DFT results

Compound	Symmetry	System	experiment	Theory	Remark	Result
4H-tin diselenide	#186	-	SnSe2 (P-3m1): smallest direct gap = 1.62 eV (optical measurement)	GW (G0W0@PBE)	-	calculated min. direct gap 0.976 eV
Nb2ZrHf3N6	#156	-1.2% equibiaxial strain in (0001)	-	PET-OMat-S (machine-learned potential)	-	elastic strain energy 3.856 meV atom⁻¹; mean in-plane stress (negative in compression) -4.498 GPa
LiCo3O6	C2/m	+1% biaxial strain in the (001) plane	-	GGA-PBEsol	-	max. atomic spin moment ms 0.546 μB; elastic strain energy 2.258 meV atom⁻¹; mean in-plane stress (negative in compression) 4.013 GPa
L12 MnPd3	#221	-	MnPd3 (I4/mmm): volume = 14.83 Å³/atom (diffraction)	SevenNet-0 (machine-learned potential)	-	cell volume per atom 15.2 Å³ per atom
B2 CoAl	Pm-3m	at 1.5 GPa	-	PET-OMAD-S (machine-learned potential)	-	cell volume per atom 11.1 Å³ per atom
TaBiCa2O6	#87	-	-	LDA	-	calculated band gap 2.34 eV
Ga2InAs3	#186	-	-	PBE+D3(BJ)	-	cell volume per atom 25.0 Å³ per atom
LaKSiS4	#11	+2.4% equibiaxial strain in (001)	-	PET-OMat-S (machine-learned potential)	-	cell volume per atom 27.7 Å³ per atom
Ge2N2O	Cmc21	+1% biaxial strain in the (001) plane	-	PET-MAD-S 1.6 (machine-learned potential)	-	elastic strain energy 1.685 meV atom⁻¹; mean in-plane stress (negative in compression) 1.914 GPa
Al3Rh2Ir	#65	-	-	PET-OMAD-S (machine-learned potential)	-	enthalpy of formation -1.04 eV atom⁻¹
AlNiPtAs	#31	+1.5% equibiaxial strain in (001)	-	GGA-PBE	-	electronic density of states near the Fermi level (within about 0.2 eV) 0.328 states/eV per atom; elastic strain energy 3.450 meV atom⁻¹; mean in-plane stress (negative in compression) 2.243 GPa
Al8Cu4Y	#139	+2% equibiaxial strain in (100)	-	GGA-PBE	doubtful	out-of-plane strain normal to (100) -1.309 %